{"formula": "hexagonal La2O3", "sg": "P-3m1", "case": "(10-10) biaxial strain, ε = +0.8%", "xc": "PET-OMat-S (machine-learned potential)", "volume [Å³/atom]": 16.7, "observed": "unstrained La2O3 (Ia-3): volume 18.62 Å³/atom (diffraction)"}
{"formula": "ordered Ga0.2Al0.8As0.4P0.6", "sg": "I-4m2", "xc": "DFT-r2SCAN", "volume [Å³/atom]": 21.4}
{"formula": "Ti4RhCu3 intermetallic", "sg": "P4mm", "xc": "MACE-MPA-0 (machine-learned potential)", "volume [Å³/atom]": 14.6}
{"formula": "Ti7Au intermetallic", "sg": "P4/mmm", "xc": "GFN1-xTB (tight binding)", "volume [Å³/atom]": 17.1}
{"formula": "ScNi4Zn intermetallic", "sg": "F-43m", "xc": "DFT-PBEsol", "volume [Å³/atom]": 12.3}
{"formula": "SrGaSi", "sg": "P-6m2", "xc": "AM05", "volume [Å³/atom]": 23.3}
{"formula": "ordered W0.5Mo0.5Si1.75Ge0.25", "sg": "I4mm", "xc": "r²SCAN+SOC", "volume [Å³/atom]": 13.6}
{"formula": "Sr4Bi2O", "sg": "I4mm", "xc": "DFT-PBEsol", "volume [Å³/atom]": 30.8}